According to LDA, CdHgZn2S4 [R3m] (-4.5% uniaxial strain along [11-20], other dimensions held) has an elastic strain energy of 14.86 meV/atom and an axial stress under uniaxial loading (tensile positive) of -5.000 GPa.
At the optB88-vdW level, As2 Ca2 Sr1 [#164] shows a harmonic mean of the directional hole effective masses of 0.519 m₀, a G_VRH of 22.36 GPa, a Young's modulus (Voigt–Reuss–Hill average) of 56.38 GPa, a c11 of 71.17 GPa and a c12 of 31.37 GPa.
According to r2SCAN, anatase TiO2 (ε_[110] = +0.5%, uniaxial) (remark: without LO-TO splitting) has a maximum zone-center phonon frequency (no LO-TO splitting) of 637 cm-1. Experiment gives unstrained TiO2 (anatase, I41/amd) a highest zone-centre phonon of 639 cm⁻¹ (powder, Raman).
According to r2SCAN+SOC, C1 Ta2 [#227] has a DOS within ~0.4 eV of E_F of 0.597 states/eV per atom.
According to r2SCAN, C1 N2 Ru2 Ti1 [#139] (cell parameters taken from Hf2TiCN2) has a ⟨d_NN⟩ of 2.154 angstrom and a ⟨d_NN⟩ (Ru site, 6-fold coordination) of 2.241 angstrom.
According to HSE06, ordered Sn0.5Ge1.5C [#156] has a Debye temperature from elastic constants of 449.0 K.
At the r2SCAN level, Ag1 Cu2 O6 Sc1 Y2 [#5] shows a total (electronic + ionic) dielectric constant of 11.5.
According to HSE06, ordered Cd0.25Zn0.75Se0.5Te0.5 [#160] (ε_[11-20] = +1.5%, uniaxial) has a lattice parameter a of 4.251 angstrom, a c of 42.00 angstrom, a crystallographic density D_x of 5.415 g cm⁻³, a ⟨d_NN⟩ of 2.564 angstrom, a minimum first-shell coordination distance d_min of Te of 2.633 angstrom and a largest Te–ligand distance in the first coordination shell of 2.758 angstrom.
At the LDA level, ordered Mg0.2Zn0.8Se [#119] shows a heat of formation of -0.77 eV atom⁻¹.
According to PBEsol, ScAgS2 [P-421m] has a Debye temperature from elastic constants of 348.3 K.
According to PBEsol, Cd1 Pb4 S5 [#79] has a volume of 24.6 Å³/atom.
According to PBEsol, As1 In2 Sc4 Te1 [#65] has a Debye temperature from elastic constants of 206.8 K.
At the GAM level, Hg1 Te3 Zn2 [#44] shows a computed direct gap E_g,dir of 0.196 eV.
According to PET-MAD-S 1.6+D3(BJ) (machine-learned potential), Po1 Se4 Te1 [#10] (+5.4% [100]/[010] shear strain) has a lowest ω_opt(Γ) (< 0 if imaginary) of 19.42 cm-1.
According to vdW-DF, Al2 Mg1 S4 [#111] has a heat of formation of -1.44 eV atom⁻¹.
At the PBEsol level, Al1 Ca2 Si1 Zn2 [#187] shows a lowest ω_opt(Γ) (< 0 if imaginary) of -53.85 cm-1.
According to HSE12s, VAl2 [Cmmm] has a volume of 14.3 Å³/atom.
At the PBEsol level, Hg1 K1 Na1 Te2 [#119] (remark: without LO-TO splitting) shows a maximum zone-center phonon frequency (no LO-TO splitting) of 200 cm-1.
At the DSH level, Al1 Rb1 S4 Zn2 [#121] shows a computed band gap of 3.19 eV.
According to HSE06+BSE, Al1 As1 O4 [#4] (cell parameters taken from AlPO4) has an exciton binding energy (lowest direct state) of 1.752 eV and a n(589 nm) with excitonic effects of 1.612. In experiments on unstrained Al1 As1 O4 (trigonal, P3121), the refractive index is 1.596 (at 589.6 nm).
According to PBEsol, RbZnP [P63/mmc] has a Debye temperature from elastic constants of 295.6 K.
At the rev-vdW-DF2 level, Ga1 La1 Zn1 [#46] shows a computed band gap of 0.00 eV.
At the HSE06 level, Al3 As1 N2 [#119] (cell parameters taken from Ga3N2As) shows a computed band gap of 0.00 eV.
According to AM05, CaLa2Zn3 [P4/mmm] has a heat of formation of -0.16 eV atom⁻¹.
At the SOGGA level, RhPdZnAl [P4mm] shows a bulk modulus of 193 GPa.
At the PBEsol level, Ga2 Ta1 Zn1 [#123] shows a c13 of 110.1 GPa, a c33 of 211.9 GPa, a c44 of 66.53 GPa, a free-carrier plasma energy averaged over all directions of 6.928 eV, an in-plane Drude plasma frequency of 6.843 eV and a c-axis Drude plasma frequency of 7.096 eV.
According to CHGNet 0.3.0 (machine-learned potential), O5 Se1 Ti6 [#189] (biaxially strained by -1% in the (10-10) plane) has a volume of 11.0 Å³/atom.
According to r2SCAN, YScZn2Ga2 [P-3m1] has a DOS within ~0.2 eV of E_F of 0.456 states/eV per atom, a free-carrier plasma energy averaged over all directions of 3.968 eV, an in-plane Drude plasma frequency of 4.581 eV, a c-axis Drude plasma frequency of 2.294 eV, a ρ × λ (directional average) of 17.63 10⁻¹⁶ Ω m² and a ρ_0λ within the basal plane of 14.29 10⁻¹⁶ Ω m².
At the PBEsol level, La3Zn2Sn [P4/mmm] (on the lattice of La3Zn2Al) shows a DOS within ~0.2 eV of E_F of 0.918 states/eV per atom, a free-carrier plasma energy averaged over all directions of 3.872 eV, an in-plane Drude plasma frequency of 3.963 eV, a c-axis Drude plasma frequency of 3.681 eV, a ρ × λ (directional average) of 14.73 10⁻¹⁶ Ω m² and a ρ_0λ within the basal plane of 13.82 10⁻¹⁶ Ω m².
At the r2SCAN+rVV10 level, Al1 Hf1 Ir1 Ru1 [#216] shows a computed direct gap E_g,dir of 0.255 eV.
According to HSE06, Ba1 P1 Pd1 [#187] has a volume of 24.3 Å³/atom.
At the GFN1-xTB (tight binding) level, Ge3Si2C [P3m1] (-0.5% biaxial strain in the (10-10) plane) shows a volume of 19.9 Å³/atom.